{"compound": "SnSi2O6", "space_group": "C222", "system": "fixed GeSi2O6 cell", "method": "hybrid DFT (HSE06)", "theoretical lowest direct bandgap [eV]": 5.139}
{"compound": "cinnabar (mercury sulfide)", "method": "PBEsol+D3(BJ)", "remark": "without LO-TO splitting", "highest-frequency Γ mode without LO–TO splitting [1/cm]": 311, "measured": "highest zone-centre phonon = 342 cm⁻¹ (Raman and infrared spectroscopy)"}
{"compound": "CuIn2SnO6", "space_group": "P-6m2", "method": "DFT (PBEsol)", "remark": "doubtful", "DOS spin polarization near E_F [%]": 58.67}
{"compound": "B2NP", "space_group": "R3m", "method": "PET-MAD-S 1.6 (machine-learned potential)", "frequency of the lowest Γ-point optical mode (negative values denote imaginary frequencies) [1/cm]": 308.4}